{"formula": "GeSi3O8", "sg": "C2, no. 5", "case": "with the lattice vectors of SnSi3O8", "xc": "PBE+rVV10L+U", "harmonic average of the effective mass of holes over crystal directions [m₀]": 2.422}
{"formula": "WMoS4", "case": "atomically thin sheet, ε_biax = +1.5% in plane", "xc": "DFT-LDA", "ionization potential [eV]": 6.04}
{"formula": "NbWMoS6", "sg": "Cm, no. 8", "case": "(010) in-plane biaxial strain of +1.5%", "xc": "DFT-LDA", "calculated band-gap energy [eV]": 0.00}
{"formula": "Sn4Ge9Si3", "sg": "P3m1, no. 156", "xc": "PET-MAD-S 1.6 (machine-learned potential)", "heat of formation [eV per atom]": 0.10}
{"formula": "Pt2Ni2SiGe3", "sg": "Pm, no. 6", "case": "under biaxial strain of +3% in the (010) plane, other dimensions fixed", "xc": "r²SCAN", "mean nearest-neighbour distance [Å]": 2.425, "smallest first-neighbour distance of silicon [Å]": 2.345, "longest Si bond length in the first coordination shell [Å]": 2.969}
{"formula": "FeS", "case": "atomically thin sheet, uniaxially strained in-plane by +1.5%, normal to a shortest lattice vector, remaining dimensions unchanged", "xc": "GGA-PBEsol", "calculated band-gap energy [eV]": 0.00}
{"formula": "ZnSnSSe", "sg": "P3m1", "xc": "GGA-PBEsol", "CBM effective mass [m₀]": 0.13}
{"formula": "BaAg2SnS4", "sg": "I222", "case": "+1% biaxial strain in the (001) plane", "xc": "GGA-PBEsol", "E_strain [meV per atom]": 1.185, "mean in-plane stress σ_∥ (positive = tensile) [GPa]": 0.835}
{"formula": "SrIn2P2", "sg": "P63/mmc", "case": "+3% uniaxial strain along [0001]", "expt.": "unstrained SrIn2P2 (P63/mmc): volume 25.86 Å³/atom (90 K, diffraction)", "xc": "GGA-PBEsol", "atomic volume [A^3/atom]": 26.2}
{"formula": "WC-type NbN", "xc": "revPBE", "N(E) within ~0.2 eV of E_F [states/eV per atom]": 0.115}
{"formula": "SiAs2O7", "sg": "P6_3/m, no. 176", "xc": "PBE+D3", "calculated lowest direct bandgap [eV]": 3.002}
{"formula": "ullmannite NiSbS", "expt.": "volume 17.41 Å³/atom (diffraction)", "xc": "MACE-MPA-0 (machine-learned potential)", "atomic volume [A^3/atom]": 17.6}
{"formula": "Pb2HfSnO6", "sg": "P4/mmm, no. 123", "xc": "GGA-PBEsol", "heat of formation [eV per atom]": -2.06}
{"formula": "InS", "sg": "P-6m2, no. 187", "case": "with the lattice vectors of InSe", "expt.": "unstrained InS (orthorhombic, Pnnm): smallest direct gap 2.58 eV (single crystal, 10 K, optical absorption)", "xc": "HSE06@PBE", "calculated lowest direct bandgap [eV]": 1.028}
{"formula": "lonsdaleite Si", "case": "-1.2% axial strain in the [1-100] direction", "xc": "GGA-PBEsol", "minimum optical phonon frequency ω_min at the Γ point (imaginary modes negative) [cm-1]": 92.81}
{"formula": "Cd4ZnO5", "sg": "R-3m, no. 166", "xc": "GGA-PBEsol", "unit cell dimension a [Å]": 3.259, "unit-cell parameter c [Å]": 40.27, "crystal density [g/cm3]": 8.000, "mean nearest-neighbour distance [Å]": 2.295, "smallest first-neighbour distance of zinc [Å]": 2.194, "longest Zn bond length in the first coordination shell [Å]": 2.194}
{"formula": "beta-MoSi2", "xc": "HSE", "calculated lowest direct bandgap [eV]": 1.107}
{"formula": "HfTiSe4", "case": "atomically thin sheet, uniaxially strained by +4% along a shortest lattice vector", "xc": "revPBE", "remark": "doubtful", "N(E) within ~0.2 eV of E_F [states/eV per atom]": 0.093}
{"formula": "Ba2ZrSnO6", "sg": "Fm-3m", "case": "+1.5% uniaxial strain along [111]", "xc": "rigid-ion Morse (force field)", "E_strain [meV per atom]": 2.278, "uniaxial normal stress (compression negative) [GPa]": 3.380}
{"formula": "ZrSiC2", "sg": "R3m", "case": "+4.5% biaxial strain in the (0001) plane", "xc": "PBE0", "calculated lowest direct bandgap [eV]": 2.708}
{"formula": "SnSb2Se2Te2", "sg": "R-3m", "case": "-0.8% biaxial strain in the (0001) plane", "xc": "PET-OMat-S (machine-learned potential)", "E_strain [meV per atom]": 0.904, "mean in-plane stress σ_∥ (positive = tensile) [GPa]": -0.590}
{"formula": "AlSe", "case": "atomically thin sheet", "xc": "GLLB-SC", "CBM effective mass [m₀]": 0.37}
{"formula": "Cs3MnO3", "sg": "P2_1/c, no. 14", "xc": "r²SCAN", "largest atomic spin magnetic moment [μ_B]": 3.550}
{"formula": "SnSi3O8", "sg": "C2/m, no. 12", "case": "+1% axial strain in the [010] direction", "xc": "HSE06@PBE", "calculated lowest direct bandgap [eV]": 4.918}
{"formula": "Sn2SO", "case": "atomically thin sheet, ε_biax = -2% in plane", "xc": "HSE06@PBE", "remark": "doubtful", "ionization potential [eV]": 5.40}
{"formula": "CSiO4", "sg": "I4_1md, no. 109", "case": "+2.4% axial strain in the [110] direction", "xc": "PBEsol+D3", "CBM effective mass [m₀]": 0.51}
{"formula": "InGa5N6", "sg": "P31m", "case": "+2% biaxial strain in the (10-10) plane, other dimensions held", "xc": "GGA-PBEsol", "CBM effective mass [m₀]": 0.12}
{"formula": "CuGeO2", "sg": "P4/nmm, no. 129", "case": "at 2.5 GPa", "xc": "PBEsol+U", "atomic volume [A^3/atom]": 13.4}
{"formula": "rock salt InP", "sg": "Fm-3m, no. 225", "expt.": "InP (zinc blende (B3), F-43m): highest zone-centre phonon 306.9 cm⁻¹ (confocal micro-Raman)", "xc": "PBEsol+D3", "remark": "without LO-TO splitting", "highest Γ-point phonon frequency [cm-1]": 184}
{"formula": "CdZn3Te4", "sg": "Cm, no. 8", "case": "under biaxial strain of -2.25% in the (001) plane, other dimensions fixed", "xc": "GLLB-SC", "CBM effective mass [m₀]": 0.11}
{"formula": "Li2MnV3O8", "sg": "R3m, no. 160", "case": "-1% axial strain in the [0001] direction", "xc": "GGA-PBE", "net spin moment [μB per atom]": 0.57}
{"formula": "Fe4Co5Ni", "sg": "P4/mmm, no. 123", "xc": "GGA-PBEsol", "atomic volume [A^3/atom]": 10.8}